DFT results

Calculations on In2NiSn in P3m1 (at 4 GPa) with GGA-PBE yield an a of 3.300 Å, a unit-cell parameter c of 9.000 Å, a calculated density of 7.962 g/cc, an average nearest-neighbour interatomic distance of 2.777 Å, a minimum first-shell distance around In of 2.647 Å and a largest In–ligand distance in the first coordination shell of 3.340 Å.
With RPBE, we obtain for NbN (niobium(III) nitride) in Fm3̄m a bulk modulus B0 of 295 GPa. Experiment gives it a bulk modulus of 292 GPa (single crystal, from measured single-crystal elastic constants).
Calculations on YGaAlN₃ in P3m1 (in the unit cell of InGaAlN₃) with r²SCAN yield an electron effective mass of 0.23 m0.
Calculations on CuSn in P6₃/mmc (in the unit cell of AuSn) with GGA-PBEsol yield a calculated VBM–CBM gap of 0.00 eV.